Calculated properties

Y4C2Te, (11-20) film, about 7 Å thick (on the ordered crystal's own axes) / DFT (LDA) / calculated band gap: 0.00 eV
V3B2 (#63) / DFT-r2SCAN / volume per atom: 10.5 Å3/atom [expt.: V3B2 (P4/mbm): volume = 10.02 Å³/atom (diffraction)]
Sc4GeTeSe2 (#10), V_Sc^× (next to 2 Ge, 3 Se and 1 Te), 32 atoms per supercell, pure elements as reference / SOGGA11 (remark: doubtful: it includes the strain energy of another functional's geometry) / E_form: 2.97 eV
YPt2Cu (#139) / BEEF-vdW / density of states within about 0.4 eV of the Fermi energy: 0.340 states/eV per atom
MgMnBi2S4Cl2 (#12), H_i^×, 30-atom host supercell / DFT-HSE06 (remark: not the ground state) / greatest distance moved by any host atom: 0.348 Å
Au3SnBi3, (10-11) film, about 14 Å thick (on the ordered crystal's own axes), with As for the outermost Bi / DFT-PBEsol (remark: doubtful) / density of states within about 0.2 eV of the Fermi energy: 0.395 states/eV per atom
LaCuO3 (010) surface (#57), film thickness 12.6 Å / DFT-r2SCAN / electron affinity: 4.01 eV
Cs2LiMnH6 (#164), O_H, O doping level: 8.33% / DFT-HSE06 / calculated E_LUMO − E_HOMO: 2.022 eV / net spin magnetic moment per cell: 5 μ_B / largest on-site spin moment: 2.301 μ_B
MgVN2 (#166) / DFT-r2SCAN / ΔEf: -1.17 eV per atom
La2Pd4Sn3Ge (#21) / optB88-vdW / density of states within about 0.4 eV of the Fermi energy: 0.565 states/eV per atom
Y3PSe2, (10-10)-oriented slab, t_film ≈ 14 Å, surface ∥ parent {211}_cubic / MS-B86bl / density of states within about 0.2 eV of the Fermi energy: 0.387 states/eV per atom
Y3Ag2In (101) surface (#123), film thickness 3.4 Å / DFT (LDA) / work function: 3.97 eV